Calculated properties

Task: estimate the MACE-MPA-0 (machine-learned potential) result for AlNO4 (I-4).
Answer: GH 32.04 GPa, aggregate Young's modulus Y (VRH) 82.65 GPa, elastic stiffness c11 121.2 GPa, elastic stiffness c12 12.77 GPa, elastic stiffness c13 55.75 GPa and elastic stiffness c33 105.0 GPa

Q: What does SevenNet-0 (machine-learned potential) give for BiSbO4 (P2_1/c)?
A: The GH is 31.60 GPa, the aggregate Young's modulus Y (VRH) is 83.82 GPa, the Voigt-Reuss-Hill Poisson ratio ν_VRH is 0.326, the vL (polycrystal) is 4.142 km s⁻¹, the vt (polycrystal) is 2.103 km s⁻¹ and the θD^el is 282.7 K.

Task: estimate the MACE-MPA-0 (machine-learned potential) result for Co3PdMn2 (P3m1).
Answer: GH 76.35 GPa, aggregate Young's modulus Y (VRH) 189.0 GPa, elastic stiffness c11 240.2 GPa, elastic stiffness c12 68.22 GPa, elastic stiffness c13 46.99 GPa and elastic stiffness c33 276.9 GPa

Task: estimate the PET-OMat-S (machine-learned potential) result for Ca3VO4 (Pm-3m).
Answer: GH 75.45 GPa, aggregate Young's modulus Y (VRH) 185.0 GPa, Voigt-Reuss-Hill Poisson ratio ν_VRH 0.226, vL (polycrystal) 7.609 km s⁻¹, vt (polycrystal) 4.527 km s⁻¹ and θD^el 630.5 K

Task: estimate the PET-OMat-S (machine-learned potential) result for AuCu2In3 (P-3m1).
Answer: GH 10.29 GPa, aggregate Young's modulus Y (VRH) 29.31 GPa, elastic stiffness c11 70.65 GPa, elastic stiffness c12 65.64 GPa, elastic stiffness c13 49.66 GPa and elastic stiffness c33 117.4 GPa

Task: estimate the MACE-MPA-0 (machine-learned potential) result for Ba2PbZr3O9 (P4/mmm).
Answer: GH 79.49 GPa, aggregate Young's modulus Y (VRH) 203.5 GPa, elastic stiffness c11 287.3 GPa, elastic stiffness c12 90.31 GPa, elastic stiffness c13 86.40 GPa and elastic stiffness c33 286.6 GPa

Task: estimate the SevenNet-0 (machine-learned potential) result for BaSrRu2O6 (P4/mmm).
Answer: GH 51.86 GPa, aggregate Young's modulus Y (VRH) 138.7 GPa, elastic stiffness c11 191.8 GPa, elastic stiffness c12 118.5 GPa, elastic stiffness c13 113.8 GPa and elastic stiffness c33 199.3 GPa

Q: What does SevenNet-0 (machine-learned potential) give for Mo6PtAl (Pm-3)?
A: The GH is 85.76 GPa, the aggregate Young's modulus Y (VRH) is 231.4 GPa, the elastic stiffness c11 is 465.8 GPa, the elastic stiffness c12 is 151.2 GPa, the elastic stiffness c44 is 55.73 GPa and the Voigt-Reuss-Hill Poisson ratio ν_VRH is 0.349.

Q: What does GFN1-xTB (tight binding) give for SiGe (Pmm2)?
A: The GH is 37.94 GPa and the aggregate Young's modulus Y (VRH) is 97.62 GPa.

Task: estimate the PET-MAD-S 1.6 (machine-learned potential) result for rock-salt PbSe.
Answer: GH 22.05 GPa, aggregate Young's modulus Y (VRH) 57.24 GPa, elastic stiffness c11 111.2 GPa, elastic stiffness c12 15.26 GPa, elastic stiffness c44 12.32 GPa and Voigt-Reuss-Hill Poisson ratio ν_VRH 0.298
In experiments on it, the shear modulus is 26.2 GPa (isotropic average of measured elastic constants), the Young's modulus is 64.8 GPa, the C11 is 117.8 GPa (cubic, single crystal, 298 K), the C12 is 19 GPa (cubic), the C44 is 15.9 GPa (300 K) and the Poisson's ratio is 0.27 (polycrystal).

Q: What does DFT (PBEsol) give for GaAlO3 (R-3)?
A: The GH is 117.3 GPa, the aggregate Young's modulus Y (VRH) is 300.8 GPa, the elastic stiffness c11 is 422.6 GPa, the elastic stiffness c12 is 166.6 GPa and the elastic stiffness c13 is 125.4 GPa.

Task: estimate the PET-MAD-S 1.6+D3(BJ) (machine-learned potential) result for Li3BiSe3 (R3c).
Answer: GH 16.38 GPa, aggregate Young's modulus Y (VRH) 40.68 GPa, elastic stiffness c11 53.54 GPa, elastic stiffness c12 21.71 GPa, elastic stiffness c13 11.86 GPa and elastic stiffness c33 42.46 GPa

Q: What does PET-OMAD-S (machine-learned potential) give for Pb6Cd2S3Se5 (Pm)?
A: The GH is 21.02 GPa, the aggregate Young's modulus Y (VRH) is 55.91 GPa, the Voigt-Reuss-Hill Poisson ratio ν_VRH is 0.330, the vL (polycrystal) is 3.241 km s⁻¹, the vt (polycrystal) is 1.632 km s⁻¹ and the θD^el is 184.5 K.

Q: What does PET-OMat-S (machine-learned potential) give for TaCd3 (Pm-3m)?
A: The GH is 46.44 GPa, the aggregate Young's modulus Y (VRH) is 120.6 GPa, the elastic stiffness c11 is 137.9 GPa, the elastic stiffness c12 is 80.27 GPa, the elastic stiffness c44 is 63.94 GPa and the Voigt-Reuss-Hill Poisson ratio ν_VRH is 0.298.

Task: estimate the PET-MAD-S 1.6 (machine-learned potential) result for Ag3Cu3Sn2 (Pmm2).
Answer: GH 27.36 GPa and aggregate Young's modulus Y (VRH) 74.95 GPa

Task: estimate the MACE-MPA-0 (machine-learned potential) result for PdNiSi2 (Pmn2_1).
Answer: GH 66.63 GPa and aggregate Young's modulus Y (VRH) 175.4 GPa